{"compound": "tungsten tetraboride", "space_group": "Immm", "system": "constrained to the CrB4 lattice", "method": "PBEsol", "remark": "without LO-TO splitting", "top zone-centre optical mode [cm⁻¹]": 1111}
{"compound": "yttrium dialuminide", "space_group": "Fd-3m", "system": "ε_biax = -0.5% in the (001) plane", "method": "PET-MAD-S 1.6 (machine-learned potential)", "remark": "without LO-TO splitting", "top zone-centre optical mode [cm⁻¹]": 369}
{"compound": "In2AsP", "space_group": "P-4m2", "method": "r2SCAN", "remark": "without LO-TO splitting", "top zone-centre optical mode [cm⁻¹]": 298}
{"compound": "SrCdAsF", "space_group": "P4/nmm", "method": "SevenNet-l3i5 (machine-learned potential)", "remark": "without LO-TO splitting", "top zone-centre optical mode [cm⁻¹]": 257}
{"compound": "Pb2TiMnO6", "space_group": "P4/mmm", "method": "MACE-MPA-0 (machine-learned potential)", "remark": "without LO-TO splitting", "top zone-centre optical mode [cm⁻¹]": 605}
{"compound": "InGaSe2", "system": "2D sheet", "method": "PBE+D3", "remark": "without LO-TO splitting", "top zone-centre optical mode [cm⁻¹]": 262}
{"compound": "Bi2TeSe", "space_group": "P3m1", "method": "PBE+D3(BJ)", "remark": "without LO-TO splitting", "top zone-centre optical mode [cm⁻¹]": 156}
{"compound": "HfSiC2", "space_group": "P6_3mc", "method": "SevenNet-l3i5 (machine-learned potential)", "remark": "without LO-TO splitting", "top zone-centre optical mode [cm⁻¹]": 782}
{"compound": "TiSi2TaC4", "space_group": "P3m1", "method": "PET-OMAD-S (machine-learned potential)", "remark": "without LO-TO splitting", "top zone-centre optical mode [cm⁻¹]": 771}
{"compound": "titanium orthosilicate", "space_group": "I-4", "system": "constrained to the GeSiO4 lattice", "method": "PBE", "remark": "without LO-TO splitting", "top zone-centre optical mode [cm⁻¹]": 980}
{"compound": "Fe3PtSeTe3", "space_group": "P3m1", "method": "SevenNet-0 (machine-learned potential)", "remark": "without LO-TO splitting", "top zone-centre optical mode [cm⁻¹]": 203}
{"compound": "CuPt-ordered InGaAs2", "system": "ε_biax = +1.2% in the (0001) plane", "method": "PBE", "remark": "without LO-TO splitting", "top zone-centre optical mode [cm⁻¹]": 238}
{"compound": "YSc2N3", "space_group": "Cmcm", "method": "PBE", "remark": "without LO-TO splitting", "top zone-centre optical mode [cm⁻¹]": 596}
{"compound": "Sn2HfTiO6", "space_group": "I4mm", "method": "r2SCAN", "remark": "without LO-TO splitting", "top zone-centre optical mode [cm⁻¹]": 831}
{"compound": "molybdenum trioxide", "space_group": "Pm-3m", "system": "constrained to the ReO3 lattice", "method": "PBEsol", "remark": "without LO-TO splitting", "top zone-centre optical mode [cm⁻¹]": 560, "experiment": "unstrained MoO3 (α, orthorhombic, Pnma): highest zone-centre phonon = 995 cm⁻¹ (powder, Raman-active modes only, Raman scattering)"}
{"compound": "hexagonal gallium nitride", "system": "ε_biax = +1.5% in the (11-20) plane", "method": "PET-MAD-S 1.6 (machine-learned potential)", "remark": "without LO-TO splitting", "top zone-centre optical mode [cm⁻¹]": 656, "experiment": "unstrained GaN (P63mc): highest zone-centre phonon = 692 cm⁻¹ (300 K, inelastic x-ray scattering)"}
{"compound": "B1 hafnium nitride", "method": "LDA", "remark": "without LO-TO splitting", "top zone-centre optical mode [cm⁻¹]": 524}
{"compound": "OsGe", "space_group": "P2_13", "system": "ε_biax = +1.6% in the (111) plane", "method": "PET-OMAD-S+D3(BJ) (machine-learned potential)", "remark": "without LO-TO splitting", "top zone-centre optical mode [cm⁻¹]": 317}
{"compound": "NiAs-type PtSb", "space_group": "P63/mmc", "system": "-1% biaxial strain in the (11-20) plane", "method": "PET-OMAD-S (machine-learned potential)", "remark": "without LO-TO splitting", "top zone-centre optical mode [cm⁻¹]": 193}
{"compound": "Y2TaNbO8", "space_group": "P2", "method": "MACE-MPA-0 (machine-learned potential)", "remark": "without LO-TO splitting", "top zone-centre optical mode [cm⁻¹]": 766}
{"compound": "NaYbS2", "space_group": "R-3m", "system": "constrained to the NaYbSe2 lattice", "method": "PBE", "remark": "without LO-TO splitting", "top zone-centre optical mode [cm⁻¹]": 248}
{"compound": "RhCo4Al7", "space_group": "Pmmm", "method": "SevenNet-l3i5 (machine-learned potential)", "remark": "without LO-TO splitting", "top zone-centre optical mode [cm⁻¹]": 424}
{"compound": "GaAlO3", "space_group": "R32", "system": "at p = 2.5 GPa", "method": "PET-OMAD-S (machine-learned potential)", "remark": "without LO-TO splitting", "top zone-centre optical mode [cm⁻¹]": 705}
{"compound": "Ru3Co2NiAl6", "space_group": "Cmmm", "method": "PET-OMat-S (machine-learned potential)", "remark": "without LO-TO splitting", "top zone-centre optical mode [cm⁻¹]": 360}
{"compound": "TiPtS4", "space_group": "P2/m", "method": "PBE+D3(BJ)", "remark": "without LO-TO splitting", "top zone-centre optical mode [cm⁻¹]": 340}
{"compound": "GeSi3", "space_group": "P2_1/m", "system": "at p = 4.5 GPa", "method": "WC", "remark": "without LO-TO splitting", "top zone-centre optical mode [cm⁻¹]": 522, "experiment": "Si0.75Ge0.25 (diamond-type random alloy, Fd-3m): highest zone-centre phonon = 502 cm⁻¹ (film, 300 K, Raman scattering)"}
{"compound": "MgCdScGa3O8", "space_group": "R3m", "method": "SevenNet-l3i5 (machine-learned potential)", "remark": "without LO-TO splitting", "top zone-centre optical mode [cm⁻¹]": 671}
{"compound": "huanzalaite (magnesium tungstate)", "system": "ε_biax = -0.8% in the (100) plane", "method": "PBEsol", "remark": "without LO-TO splitting", "top zone-centre optical mode [cm⁻¹]": 905, "experiment": "unstrained MgWO4 (wolframite, P2/c): highest zone-centre phonon = 916.8 cm⁻¹ (highest Raman-active mode (Ag); infrared modes not listed, Raman spectroscopy)"}
{"compound": "cubic gallium antimonide", "system": "ε_biax = +0.75% in the (110) plane", "method": "PBEsol", "remark": "without LO-TO splitting", "top zone-centre optical mode [cm⁻¹]": 224, "experiment": "GaSb (F-43m): highest zone-centre phonon = 226 cm⁻¹ (by Raman scattering, on a bulk sample)"}
{"compound": "HfZr2Ti2N5", "space_group": "R-3m", "method": "SevenNet-l3i5 (machine-learned potential)", "remark": "without LO-TO splitting", "top zone-centre optical mode [cm⁻¹]": 553}
{"compound": "Ga2AlN3", "space_group": "Immm", "method": "PBEsol", "remark": "without LO-TO splitting", "top zone-centre optical mode [cm⁻¹]": 605}
{"compound": "Pd4GeSi3", "space_group": "R3", "method": "PET-OMat-S (machine-learned potential)", "remark": "without LO-TO splitting", "top zone-centre optical mode [cm⁻¹]": 256}